DFT results

## tetragonal AsO8PY2 (I-4m2)
PBE results
formation energy: -2.7 eV per atom

## tetragonal AsCHfZr (P4/mmm)
SevenNet-0 (machine-learned potential) results
formation energy: -0.6 eV per atom

## tetragonal GeRu2Si (P4/mmm)
PBE results
formation energy: -0.4 eV per atom

## tetragonal Al4CuPt (I422)
r2SCAN results
formation energy: -0.5 eV per atom

## trigonal BeS2Zn (P3m1)
PET-OMAD-S (machine-learned potential) results
formation energy: -0.9 eV per atom

## tetragonal RhRu2Ta (P4/mmm)
LDA results
formation energy: -0.3 eV per atom

## Zr2TaWN2 (P4mm)
PBEsol results
formation energy: -0.6 eV per atom

## CsCl-type MoTa
SevenNet-l3i5 (machine-learned potential) results
formation energy: -0.2 eV per atom

## tetragonal NbP2Ta (P4/mmm)
MACE-MPA-0 (machine-learned potential) results
formation energy: -0.5 eV per atom

## tetragonal HfN3SnTi (I4mm)
PET-OMat-S (machine-learned potential) results
formation energy: -0.8 eV per atom

## rhombohedral C2NbTaV (R3m)
PET-OMAD-S (machine-learned potential) results
formation energy: -0.6 eV per atom

## antifluorite Ir2P
r2SCAN results
formation energy: -0.5 eV per atom

## cubic MgPb3Se4 (Pm-3m)
PBE results
remark: doubtful: it includes the strain energy of another functional's geometry
formation energy: -0.7 eV per atom

## tetragonal KLiTe (P4/nmm)
PET-OMAD-S (machine-learned potential) results
formation energy: -1.1 eV per atom

## rocksalt CdTe
PET-OMAD-S (machine-learned potential) results
formation energy: -0.3 eV per atom
expt.: CdTe (ZnS type, F-43m): formation enthalpy -24.33 kcal/mol (298 K)

## hexagonal AgAl3 (P6_3/mmc)
PET-OMat-S (machine-learned potential) results
formation energy: 0.2 eV per atom

## NiAs-type CuSn
SCAN results
formation energy: 0.0 eV per atom

## hexagonal Ag2AuSn (P-6m2)
PBEsol results
formation energy: 0.1 eV per atom

## wurtzite SeZn
LDA results
formation energy: -0.6 eV per atom
expt.: SeZn (F-43m): formation enthalpy -170 kJ/mol (give or take 0.022, at room temperature, by oxide-melt solution calorimetry)

## tetragonal As4Ga3In (P-4m2)
PET-OMAD-S (machine-learned potential) results
formation energy: -0.3 eV per atom

## rhombohedral N2NaTa (R-3m)
PBEsol results
formation energy: -1.0 eV per atom

## HfZr2NbN4 (I-4m2)
r2SCAN results
formation energy: -1.7 eV per atom

## TaNbAl6 (Cmmm)
vdW-DF-cx results
formation energy: -0.4 eV per atom

## tetragonal Al5RhTa2 (P4/mmm)
optB86b-vdW results
formation energy: -0.3 eV per atom

## tetragonal C3Hf2Zr (I4/mmm)
PET-OMAD-S (machine-learned potential) results
formation energy: -1.0 eV per atom

## wurtzite MgSe (P63mc)
MACE-MPA-0 (machine-learned potential) results
formation energy: -1.3 eV per atom
expt.: MgSe (NaCl type (B1), Fm-3m): formation enthalpy -272 kJ/mol (298 K)

## B4P3N (P-43m)
PBE results
formation energy: -0.3 eV per atom

## scheelite-type BaMoO4 (I41/a)
LDA results
formation energy: -2.8 eV per atom
expt.: formation enthalpy -370 kcal/mol (298 K)

## CsAu3Se2 (P-3m1)
WC results
formation energy: -0.4 eV per atom

## InCu2Sb (P-6m2)
vdW-DF-cx results
formation energy: 0.1 eV per atom

## trigonal InN2Sc (P3m1)
PET-OMAD-S (machine-learned potential) results
formation energy: -0.9 eV per atom

## ε-TiH2 (I4/mmm)
r2SCAN results
formation energy: -0.5 eV per atom
expt.: formation enthalpy -144.3 kJ/mol (298.15 K)